Computed values

formula	symmetry	system	functional	remark	result	experiment
CdMg$_{3}$O$_{4}$	P3m1	-	PET-OMat-S (machine-learned potential)	-	minimum optical phonon frequency ω$_{min}$ at the Γ point (imaginary modes negative) 67.39 cm^-1	-
ScSn$_{3}$N$_{4}$	Pm$\bar{3}$m	-	MACE-MPA-0 (machine-learned potential)	-	formation energy 0.04 eV atom⁻¹	-
anatase TiO$_{2}$	I4$_{1}$/amd	-	mBJ	-	calculated smallest direct gap 3.500 eV	smallest direct gap = 3.98 eV (anatase, experiment quoted from earlier work)
MnRhNiSn	F$\bar{4}$3m	+2% equibiaxial strain in (111)	revPBE	-	average DOS within approximately ±0.2 eV of the Fermi level 0.752 states/eV per atom; Fermi-surface average of v$_{F}$ 4.102 10⁵ m/s; spin polarisation of the electronic states near the Fermi level -33.92 %; largest on-site spin moment 3.674 Bohr magnetons	-
InAs	-	+6.75% [001]/[110] shear strain	DFT (PBEsol)	without LO-TO splitting	highest-frequency Γ mode without LO–TO splitting 213 cm^-1	unstrained InAs (F-43m): highest zone-centre phonon = 221.8 cm⁻¹ (polycrystal, 295 K, micro-Raman)
wurtzite HgTe	-	-	DFT (PBE)	doubtful	mean atomic volume 36.9 Å^3/atom	HgTe (F-43m): volume = 33.50 Å³/atom (diffraction)
AlBN$_{2}$	R3m	uniaxial strain ε = +0.5% along [0001]	DFT (PBEsol)	doubtful	direction-averaged hole mass m$_{h}$ (harmonic mean) 0.695 m₀	-
Ta2W2CN	P2/m	-	r2SCAN meta-GGA	-	minimum first-shell coordination distance d$_{min}$ of Ta 2.147 Å; longest Ta–neighbour distance in the first coordination sphere 2.158 Å	-
B2 NaCl	Pm-3m	-	PW91	-	direction-averaged hole mass m$_{h}$ (harmonic mean) 1.287 m₀	-
Zn4P2S	P4/mmm	-	DFT (PBE)	-	unit cell dimension a 5.043 Å; unit-cell parameter c 4.982 Å; calculated density 4.659 g/cm³; average nearest-neighbor distance 2.495 Å	-
CdHgCl2Br2	P21/m	P21/m order with 67% unlike pairs	PBE+D3(BJ)	-	calculated density 5.425 g/cm³; average nearest-neighbor distance 2.711 Å; unit cell dimension a 6.857 Å; lattice constant b 3.963 Å; unit-cell parameter c 12.41 Å; β angle of the conventional unit cell 99.41 deg	-
Zr$_{4}$Co$_{2}$In$_{5}$	P2/m	+3% equibiaxial strain in (001)	DFT (PBEsol)	-	average DOS within approximately ±0.4 eV of the Fermi level 0.562 states/eV per atom; strain energy E$_{s}$ 17.00 meV atom⁻¹; ⟨σ$_{∥}$⟩ (tension positive) 4.700 GPa	-
Sc$_{2}$AlN$_{3}$	P$\bar{3}$m1	P = 3 GPa	DFT (PBE)	-	calculated smallest direct gap 1.825 eV	-
NiCuAl$_{2}$	P4/mmm	-1.5% equibiaxial strain in (110)	PBE+D2	-	average DOS within approximately ±0.2 eV of the Fermi level 0.229 states/eV per atom; Fermi-surface average of v$_{F}$ 9.217 10⁵ m/s	-
InAl$_{2}$As$_{3}$	C222	uniaxial strain ε = -0.8% along [010]	MACE-MPA-0+D3(BJ) (machine-learned potential)	-	strain energy E$_{s}$ 0.203 meV atom⁻¹; axial stress under uniaxial loading (tensile positive) -0.328 GPa	-
hexagonal Ge2Sb2Te5	P-3m1	+1% uniaxial strain along [11-20]	rev-vdW-DF2	-	unit cell dimension a 4.281 Å; unit-cell parameter c 17.07 Å; calculated density 6.259 g/cm³; average nearest-neighbor distance 3.001 Å; minimum first-shell coordination distance d$_{min}$ of Te 2.986 Å; longest Te–neighbour distance in the first coordination sphere 3.197 Å	unstrained Ge2Sb2Te5 (hexagonal, P-3m1): a = 4.225, c = 17.239 Å; unstrained Ge2Sb2Te5 (trigonal, P-3m1): density = 6.35 g/cm³ (single crystal, X-ray density)
Ge	P4$_{3}$2$_{1}$2	-	DFT-LDA	-	mean atomic volume 20.3 Å^3/atom	volume = 20.45 Å³/atom (diffraction)
PbCdSe$_{2}$	Cm	-	DFT (PBEsol)	-	calculated density 6.341 g/cm³; average nearest-neighbor distance 2.697 Å; unit cell dimension a 13.16 Å; lattice constant b 4.379 Å; unit-cell parameter c 17.71 Å; β angle of the conventional unit cell 101.5 deg	-
tausonite (SrTiO$_{3}$)	-	-0.75% equibiaxial strain in (001)	rigid-ion Morse (force field)	-	mean atomic volume 12.0 Å^3/atom	unstrained SrTiO3 (Pm-3m): volume = 11.91 Å³/atom (diffraction)
CoTiNi2Ge4	Pm	-	PET-OMat-S (machine-learned potential)	-	bulk elastic modulus 117 GPa	-
SnHfO$_{3}$	R$\bar{3}$	-	rev-vdW-DF2	-	unit cell dimension a 5.413 Å; unit-cell parameter c 20.39 Å; calculated density 6.649 g/cm³; average nearest-neighbor distance 2.102 Å; minimum first-shell coordination distance d$_{min}$ of O 2.082 Å; longest O–neighbour distance in the first coordination sphere 2.182 Å	-
Cs5SrCaP3	I-4m2	-	DFT (PBE)	-	calculated density 3.747 g/cm³; average nearest-neighbor distance 3.467 Å; unit cell dimension a 5.494 Å; unit-cell parameter c 25.99 Å; avg. 1NN shell distance (Cs site) 3.825 Å	-
fcc Fe	Fm-3m	-	DFT (PBE)	-	average DOS within approximately ±0.2 eV of the Fermi level 1.084 states/eV per atom; Fermi-surface average of v$_{F}$ 3.334 10⁵ m/s; spin polarisation of the electronic states near the Fermi level -69.92 %; largest on-site spin moment 2.670 Bohr magnetons	ordered moment = 0.7 μB (γ (fcc), for Fe, approximate, metastable γ-Fe at low temperature)
MnNiCo6	P4/mmm	-	DFT-LDA	doubtful	average DOS within approximately ±0.2 eV of the Fermi level 1.538 states/eV per atom; spin polarisation of the electronic states near the Fermi level -12.68 %; largest on-site spin moment 1.624 Bohr magnetons	-